r2SCAN run on rutile SnO2 (space group P42/mnm), (100) surface, 7.2 Å film finished: calculated minimum vertical band gap = 2.158 eV; vs expt.: SnO2 (P42/mnm): band gap = 3.6 eV (n-type)
PBE run on 2H-tungsten(IV) telluride (space group P6₃/mmc, hexagonal) finished: calculated minimum vertical band gap = 0.903 eV
r2SCAN+rVV10 run on Cu₂InAlO₄ (space group P3̄m1, trigonal) finished: calculated minimum vertical band gap = 1.776 eV
HSE06 run on ScAgS₂ (space group R3m, rhombohedral), (112̄0) facet, thickness t = 7.4 Å finished: calculated minimum vertical band gap = 2.777 eV
PBE0@PBE run on PdF2-type magnesium difluoride finished: calculated minimum vertical band gap = 9.748 eV; vs expt.: MgF2 (P42/mnm): band gap = 12.4 eV (reflectance)
LDA run on monoclinic copper germanium sulphide (space group Cc, monoclinic), (010) facet, thickness t = 11.1 Å finished: calculated minimum vertical band gap = 0.448 eV; vs expt.: bulk Cu2GeS3 (Cc): band gap = 1.59 eV (exciton photoluminescence)
r2SCAN run on InGaTe2 (space group R-3m), (11-20) surface, 4.2 Å film finished: calculated minimum vertical band gap = 0.596 eV
PBE run on WMo₃SSe₇ (space group Cm, monoclinic), two-dimensional structure, 2-layer-thick film finished: calculated minimum vertical band gap = 1.395 eV
PBEsol run on stishovite (silicon(IV) oxide) (space group P4₂/mnm, tetragonal), (110) facet, thickness t = 11.9 Å finished: calculated minimum vertical band gap = 3.840 eV; vs expt.: bulk SiO2 (P42/mnm): optical gap = 8.75 eV (single crystal, 290 K, optical absorption threshold)
PBEsol run on magnesium metasilicate (MgSiO₃) (space group C2/m, monoclinic), (100) facet, thickness t = 10.3 Å finished: calculated minimum vertical band gap = 3.245 eV; vs expt.: bulk MgSiO3 (enstatite, Pbca): band gap = 8.8 eV (300 K, normal-incidence specular reflectance)
PBE+D3 run on ordered In₀.₅Al₀.₅N (space group P3m1, trigonal), (112̄0) facet, thickness t = 5.0 Å finished: calculated minimum vertical band gap = 0.763 eV; vs expt.: In0.5Al0.5N (alloy, wurtzite, P63mc): optical gap = 2.56 eV (film, sputtered on sapphire, degenerate n-type 10^20-10^21 cm-3, Burstein-Moss shifted)
HSE06 run on beta-zirconium chloronitride, two-dimensional structure, 2-layer-thick film finished: calculated minimum vertical band gap = 3.264 eV; vs expt.: bulk ZrNCl (R-3m): smallest direct gap = 3.4 eV (at an unstated temperature, by optical absorption)
optB86b-vdW run on zinc-blende Si₀.₅Ge₀.₅ finished: calculated minimum vertical band gap = 1.251 eV
PBE0@PBE run on anatase HfO2 (space group I41/amd), (100) surface, 6.0 Å film finished: calculated minimum vertical band gap = 6.792 eV; vs expt.: bulk HfO2 (monoclinic, P21/c): smallest direct gap = 5.61 eV (powder, 300 K, diffuse reflectance)
revPBE+D3(BJ) run on Zn2SSe (space group R3m) finished: calculated minimum vertical band gap = 1.483 eV
HSE06@PBE run on Mg₆S₃Te₂Se (space group P31m, trigonal), (101̄0) facet, thickness t = 19.2 Å finished: calculated minimum vertical band gap = 3.143 eV
HSE03 run on LaAuO₂ (space group R3̄m, rhombohedral), (112̄0) facet, thickness t = 3.9 Å finished: calculated minimum vertical band gap = 4.003 eV
PBE0@PBE run on Cd2SSe (space group P3m1), (11-20) surface, 6.3 Å film finished: calculated minimum vertical band gap = 3.468 eV
vdW-DF2 run on LaGaTe₃ (space group P3m1, trigonal) (remark: doubtful: the gap is so narrow that the bands may be crossed or inverted) finished: calculated minimum vertical band gap = 0.117 eV
HSE06@PBE run on AgBiAsCl (space group R3m, rhombohedral) finished: calculated minimum vertical band gap = 1.472 eV
LDA run on GeSb₂Se₄ (space group R3m, rhombohedral) finished: calculated minimum vertical band gap = 0.333 eV
PBEsol+D3(BJ) run on layered hexagonal AlN (space group P63/mmc), (10-10) surface, 8.6 Å film finished: calculated minimum vertical band gap = 1.926 eV; vs expt.: AlN (F-43m): smallest direct gap = 5.93 eV (film, spectroscopic ellipsometry)
HSE06@PBE run on Al2PAs (space group R3m) finished: calculated minimum vertical band gap = 3.000 eV
PBE+D3(BJ) run on ZrSSe (space group P3m1, trigonal) finished: calculated minimum vertical band gap = 1.206 eV